Calculated properties

Measurements on CdSiAs2 (chalcopyrite, I-42d) find a band gap of 1.52 eV (300 K, direct, undoped). According to HSE, CdSiAs2 (Cm) has a calculated energy band gap of 0.00 eV.

According to HSEsol+SOC, CsScH2P2O8 (P21/c) (+1.5% uniaxial strain along [100]) has a calculated energy band gap of 7.04 eV.

At the HSE06+D3(BJ) level, niobium tetrafluoride (I4/mmm) (+3% biaxial strain in the (001) plane, other dimensions held) shows a calculated energy band gap of 0.00 eV.

In experiments on CdZn3O4 (alloy, P63mc), the band gap is 2.46 eV (film, near-band-edge luminescence). At the r²SCAN level, CdZn3O4 (P-4m2) (-2.25% biaxial strain in the (001) plane, other dimensions held) shows a calculated energy band gap of 0.64 eV.

At the GGA-PBEsol level, CaYPTe (R3m) shows a calculated energy band gap of 0.24 eV.

At the GW (G0W0 from r²SCAN) level, a sheet of In2Si2P3Br3 shows a calculated energy band gap of 3.17 eV.

At the AM05+SOC level, Co4N (Pm-3m) (+2% uniaxial strain along [001], other dimensions held) shows a calculated energy band gap of 0.00 eV.

According to DFT-LDA, Ni7GaAs2 (I4/mmm) has a calculated energy band gap of 0.00 eV.

According to AM05, MnAu2Ga (Fm-3m) (on the lattice of MnRh2Ga) has a calculated energy band gap of 0.00 eV.

At the DFT-LDA level, Hf2CrIr (P4/mmm) shows a calculated energy band gap of 0.00 eV.

Experimentally, unstrained SiC (6H) has a band gap of 3.02 eV (below 5 K). At the GW (G0W0 from r²SCAN) level, silicon carbide (P3m1) (-2% biaxial strain in the (11-20) plane) shows a calculated energy band gap of 2.55 eV.

According to M06-SX, SrSn3Ti4O12 (Amm2) (-1.5% uniaxial strain along [010], other dimensions held) has a calculated energy band gap of 2.77 eV.

At the OFR2 level, HfRh5 (Cmmm) (at 8 GPa) shows a calculated energy band gap of 0.00 eV.

According to rev-vdW-DF2, C5FeSe5 (C2/c) has a calculated energy band gap of 1.52 eV.

According to vdW-DF-C09, CaLaAlS4 (P21/m) has a calculated energy band gap of 1.51 eV.

According to HSE, In2Al5P5Sb2 (R3m) (-3% uniaxial strain along [11-20]) has a calculated energy band gap of 0.53 eV.

At the DD-PBE0 level, Y4Cu4Se3STe4 (Pm) shows a calculated energy band gap of 1.94 eV.

At the evGW0@r²SCAN level, Al2PAs (Pmn21) (-1.2% uniaxial strain along [010]) shows a calculated energy band gap of 2.47 eV.

At the DD-r²SCANH+SOC level, CsHP2MoO9 (P21/c) shows a calculated energy band gap of 6.88 eV.

At the PBE0 level, LiNaBi2Te4 (P2/m) shows a calculated energy band gap of 2.19 eV.

At the SOGGA11 level, Zr6MnSn2 (P-62m) (at 4 GPa) shows a calculated energy band gap of 0.00 eV.

At the HSE06@PBE level, Hf3ZrO8 (P-4m2) (-3% biaxial strain in the (110) plane) shows a calculated energy band gap of 6.04 eV.

According to HSE, Ti6In2O (Fm-3m) has a calculated energy band gap of 0.39 eV.

At the PBEsol+DMFT level, GdCoGe3 (I4mm) (remark: 4f levels left out) shows a calculated energy band gap of 0.00 eV.